Simulation summary

Compound; Space group; System; Method; Remark; net magnetization [Bohr magnetons per atom]; observed
Cr3Pt13; Amm2; -; HSE06; not the ground state; 0.56; -
CrFePt₆; P4/mmm; -; rMS-RPBEl; -; 0.92; -
YFeC₂; P4/nmm; -; PBEsol; -; 0.19; -
MnGa2PO8; Cmmm; -; optB86b-vdW+U; -; 0.22; -
V₃SnO₈; P2; +2.25% biaxial strain in the (100) plane; PBEsol+SOC; -; 0.25; -
CaSb₂RuO₆; R3; -4.5% uniaxial strain along [0001], other dimensions held; PBEsol; -; 0.20; -
Mn2S3; R-3c; at 4.5 GPa; mBEEF; -; 0.00; -
URhAl; P6̄2m; +2.25% uniaxial strain along [0001]; WC; -; 0.61; unstrained URhAl (P-62m): saturation moment per atom 0.35 μB (single crystal, 2 K, SQUID magnetometry)
C₁₀H₂₄N₂NiO₆; C2; at 2 GPa; rVV10; -; 0.05; -
Ru₂IrCo₃Ni₂; Pmmm; -; OFR2; -; 0.77; -
RbCuMnTe₂; I4̄m2; -; PBEsol+SOC; -; 1.00; -
TaVSi₆C₈; Pm; +3% uniaxial strain along [100], other dimensions held; optB88-vdW; -; 0.06; -
Ni₄Ag₃; I4/mmm; -; BEEF-vdW; -; 0.29; -
HfFe₅; F4̄3m; -; LDA+SOC; -; 1.54; -
VSnO4; Pmc21; -; r2SCAN; -; 0.17; -
RePt₂SSe₅; P3m1; -; rVV10; -; 0.11; -